Ge2SSe (space group Pmc21), sheet, 1 layer
functional: HSE
theoretical smallest direct gap: 2.139 eV
experiment: bulk Ge2SSe (alloy, Pnma): smallest direct gap = 1.38 eV (polarised absorption and photoreflectance)

SnHfO4 (010) (space group P21/m, #11), slab thickness = 5.2 Å
functional: GGA-PBE
ionization potential: 5.97 eV

MgSiO3 ilmenite (0001), slab thickness = 4.6 Å
functional: r²SCAN
mean distance to the nearest neighbour: 1.802 Å
distance between the film's outermost nuclei: 3.095 Å
shortest distance between two atoms: 1.783 Å

In4PAs2Sb (space group P3m1, #156), point defect Se_P, 1 in every 4 substituted
functional: r²SCAN
lattice constant a: 4.400 Å
lattice constant c: 14.29 Å
mean distance from the doped site to its 4 nearest neighbours: 2.798 Å
change in volume per atom: 1.750 %

L10 CuNi (space group P4/mmm, #123)
functional: EAM (force field)
volume: 11.3 Å³ per atom

Li4GeSiS6 (010) (space group Cm, #8), slab thickness = 11.8 Å
functional: GGA-PBE
mean distance to the nearest neighbour: 2.245 Å
distance between the film's outermost nuclei: 9.820 Å
shortest distance between two atoms: 2.083 Å

ZrRbCsCl6 (space group F-43m, #216)
functional: HSEsol
theoretical band gap: 4.92 eV

AlIn2P2As (space group P3m1, #156), point defect Ge_P (next to 3 Al and 1 In), 1 in every 8 substituted
functional: PBE+D3(BJ)
remark: doubtful: it includes the strain energy of another functional's geometry
substitution energy: 1.56 eV

GeSiO4 (space group C2)
functional: PBE+D3(BJ)
formation energy: -2.18 eV per atom

ordered SnS0.5Se0.5 (11-20) (space group R-3m, #166), slab thickness = 8.3 Å
functional: HSE
theoretical smallest direct gap: 1.316 eV

CrNbP (space group Pnma, #62), point defect Mn_Cr, 1 in every 8 substituted
functional: GGA-PBE
density of states within about 0.4 eV of the Fermi level: 0.747 states/eV per atom
spin polarisation near the Fermi level: 10.02 %
net spin moment of the cell: 11.65 μB
largest spin moment on one atom: 1.809 μB

Pb3S2Se (space group Immm, #71)
functional: HSEsol
theoretical band gap: 0.62 eV

CoNiAl5 (space group Cm)
functional: MACE-MPA-0 (machine-learned potential)
lowest optical phonon at the zone centre (negative if imaginary): 97.10 cm⁻¹

rock-salt TaC (space group Fm-3m)
functional: SCAN
density of states within about 0.2 eV of the Fermi level: 0.303 states/eV per atom
mean Fermi velocity: 10.07 10⁵ m/s

SnZrSe4 (space group P2/m, #10), ultrathin sheet, 2 layers thick
functional: DFT-LDA
density of states within about 0.2 eV of the Fermi level: 0.242 states/eV per atom

CrB4 (110) (space group Immm, #71), slab thickness = 4.9 Å
functional: GGA-PBEsol
remark: doubtful
surface energy: 2.73 J/m²